Computed values

Task: estimate the HSE result for a Se-on-Br substitution in rubidium scandium bromide Rb₃ScBr₆ in R-3, No. 148 (1 in 18) (remark: doubtful).
Answer: computed widest gap near the Fermi level 1.934 eV

Q: What does GGA-PBEsol give for a Se-on-Br substitution in Rb₂CdCl₂Br₂ in I4/mmm, No. 139 (1 in 10)?
A: The computed widest gap near the Fermi level is 2.027 eV and the computed gap between filled and empty levels is 0.000 eV.

Task: estimate the HSE result for an As-on-N substitution (5-fold site) in magnesium boron nitride (Mg₃BN₃) in P6₃/mmc, No. 194 (1 in 24) (remark: doubtful: the cell isn't fully relaxed).
Answer: computed widest gap near the Fermi level 1.241 eV and computed gap between filled and empty levels 1.241 eV

Q: What does r²SCAN give for the neutral Y self-interstitial in yttrium lutetium scandium oxide YLuSc₂O₆ in R3, No. 146 (40-atom cell)?
A: The computed widest gap near the Fermi level is 4.024 eV and the computed gap between filled and empty levels is 0.000 eV.

Q: What does HSE give for a neutral In vacancy (site 5 of 7) in In₇AlPAs₇ in Pmm2, No. 25 (32-atom cell)?
A: The computed widest gap near the Fermi level is 0.383 eV and the computed gap between filled and empty levels is 0.000 eV.

Task: estimate the mTASK result for a Cd-on-In substitution in wolframite indium niobate (1 in 4).
Answer: computed widest gap near the Fermi level 4.199 eV and computed gap between filled and empty levels 0.000 eV

Task: estimate the HSE result for Cd substituting for Lu in Lu2Sn2O7 in Fd-3m (1 in 8).
Answer: computed widest gap near the Fermi level 4.037 eV, computed gap between filled and empty levels 0.000 eV, net spin moment of the cell 1 μB and largest spin moment on one atom 0.078 μB

Q: What does MVS give for LaOH in R-3m?
A: The computed widest gap near the Fermi level is 3.571 eV and the computed gap between filled and empty levels is 3.571 eV.

Q: What does r²SCAN give for HfNiSi in R-3m?
A: The computed widest gap near the Fermi level is 0.221 eV and the computed gap between filled and empty levels is 0.221 eV.

Q: What does HSE give for the neutral S self-interstitial in NaAuS₂O₈ in P2₁/c, No. 14 (48-atom cell)?
A: The computed widest gap near the Fermi level is 2.565 eV and the computed gap between filled and empty levels is 1.955 eV.

Task: estimate the HISS result for molybdenum(VI) oxide-II in P2₁/m, No. 11.
Answer: computed widest gap near the Fermi level 3.906 eV and computed gap between filled and empty levels 3.906 eV
In the lab, MoO3 (orthorhombic layered, Pnma) shows a band gap of 3.0 eV.

Q: What does PBE0 give for neutral antisite Te on the Zn sublattice (site 2 of 3) in Mg₃Zn₃S₂Te₄ in Cm, No. 8 (36-atom cell)?
A: The computed widest gap near the Fermi level is 2.354 eV and the computed gap between filled and empty levels is 2.354 eV.